Au-In compound AuIn2 (space group C2/c) by MACE-MPA-0 (machine-learned potential) → V/N 23 Å^3/atom; vs measured: AuIn2 (Fm-3m): volume = 22.91 Å³/atom (diffraction)
tin lead oxide (Sn3Pb5O12) (space group P1), +1% biaxial (001) strain at constant perpendicular cell length by DD-r2SCANH+SOC → computed bandgap energy 2.0 eV
Hf-Rh-Ni-Cu compound HfRhNiCu (space group Pmmm) by hybrid DFT (HSE06) → formation energy -0.6 eV atom⁻¹
Rh-Cu compound Rh4Cu (space group I4/m) by DFT (r2SCAN) → formation energy 0.0 eV atom⁻¹
delafossite RhPdO2 by rev-vdW-DF2 → DOS near EF (about ±0.2 eV) 0.173 states/eV per atom, ⟨vF⟩ 5.115 10⁵ m/s
cesium potassium cadmium oxide (CsKCdO2) (space group C2/m) by DFT (r2SCAN) (remark: doubtful) → εs 9
hafnium aluminum silicide (Hf2AlSi2) (space group Immm), (010) biaxial strain, ε = -0.8% by PET-MAD-S 1.6 (machine-learned potential) → strain energy 1.711 meV/atom, average in-plane normal stress (+ tensile, − compressive) -2.105 GPa
Ir-Pt-Zn compound IrPt2Zn (space group P4/mmm) by hybrid DFT (HSE06) (remark: without LO-TO splitting) → highest optical phonon frequency at Γ 207 1/cm
MgCdS2 (space group I41/amd) by DFT (r2SCAN) → lattice parameter a 5.337 angstrom, c 10.71 angstrom, theoretical density 4.374 g cm⁻³, average nearest-neighbour interatomic distance 2.609 angstrom
CaPtAs2O8 (space group C2/m) by hybrid DFT (HSE06) → computed Eg (direct) 3.503 eV
cubic spinel zinc gallium oxide, +3% [110] uniaxial strain, lateral dimensions fixed by DFT (r2SCAN) → strain energy 9.245 meV/atom, σ (uniaxial, tension positive) 9.335 GPa
lithium yttrium selenide (LiYSe2) (space group R-3m) by LMBJ → computed bandgap energy 2.0 eV
Sr-Al compound SrAl (space group P6_3/mmc) by DFT (PBEsol) (remark: doubtful) → DOS near EF (about ±0.2 eV) 0.574 states/eV per atom
PtNi2Si2 (space group P4/mbm) by hybrid DFT (HSE06) → DOS near EF (about ±0.2 eV) 0.101 states/eV per atom
actinium gallium fluoride (AcGaF6) (space group R-3m), pressure: 12 GPa by PET-MAD-S 1.6+D3(BJ) (machine-learned potential) (remark: without LO-TO splitting) → highest optical phonon frequency at Γ 671 1/cm
Sc2S3 (discandium trisulfide) (space group C2/m), uniaxial [010] strain of -2.25% by hybrid DFT (HSE06) → computed Eg (direct) 2.239 eV; vs measured: unstrained Sc2S3 (Fddd): band gap = 2.78 eV
Hf3ZrB2S2 (space group P3m1) by DFT (r2SCAN) → phonon resistivity ρph perpendicular to c at T = 300 K 17.36 μΩ cm, phonon-limited resistivity along the c axis at 300 K 165.5 μΩ cm, electron-phonon interaction constant lambda 0.358, average distance an electron travels between collisions at 300 K 6.550 nm
Ta4CoSi (space group I422), +1.6% uniaxial strain along [110], other dimensions held by DFT (r2SCAN) → DOS near EF (about ±0.2 eV) 0.871 states/eV per atom, strain energy 4.915 meV/atom, σ (uniaxial, tension positive) 6.069 GPa
niobium molybdenum silicide (NbMoSi2) (space group P3m1), constrained to the NbMoAs2 lattice by DFT (PBEsol) → resistivity ρ at 300 K 92 μΩ cm
CoPtF6 (space group R-3), at 3 GPa by HISS → maximum site-projected spin moment 2.746 Bohr magnetons
calcium gold aluminum germanide (CaAuAl4Ge2) (space group R-3m) by PET-OMat-S (machine-learned potential) → V/N 21 Å^3/atom
potassium bismuth ruthenium oxide (K2BiRuO6) (space group Fm-3m) by BLYP (remark: doubtful: it includes the strain energy of another functional's geometry) → formation energy -1.2 eV atom⁻¹
Rb2GeSeTe (space group P2_1/m) by PET-OMat-S (machine-learned potential) → formation energy -0.8 eV atom⁻¹
W-Pt compound WPt2 (space group I4/mmm) by DFT (PBEsol) → lowest ω_opt(Γ) (< 0 if imaginary) 75.61 1/cm
KAu2PSe4 (space group I222), at 3 GPa by SevenNet-l3i5 (machine-learned potential) (remark: doubtful: it relaxed to a cell whose proportions differ from the given one's by over 8%) → lowest ω_opt(Γ) (< 0 if imaginary) -29.83 1/cm
NaSrCO3F (space group P-6m2) by DFT (PBEsol) → formation energy -2.4 eV atom⁻¹
Ta-Mo-Pt compound TaMo2Pt (space group Ama2) by DFT (PBEsol) → transverse wave speed cT in a polycrystalline solid 2.663 km/s, Debye characteristic temperature from elastic data 354.2 K
copper aluminum silicide (Cu2AlSi2) (space group P-3m1) by HISS → computed bandgap energy 0.0 eV
calcium lanthanum tantalum oxide (Ca2LaTaO6) (space group R-3), pressure: 10 GPa by r2SCAN+SOC → V/N 14 Å^3/atom
Sc2O2Te (space group P-3m1) by DFT (r2SCAN) → DOS near EF (about ±0.2 eV) 0.057 states/eV per atom
Zr2Zn3In (space group Pmm2) by hybrid DFT (HSE06) → formation energy -0.3 eV atom⁻¹
Ba2Sr2Ti2Se5S3 (space group P1) by DFT (PBEsol) → transverse wave speed cT in a polycrystalline solid 1.778 km/s, Debye characteristic temperature from elastic data 195.0 K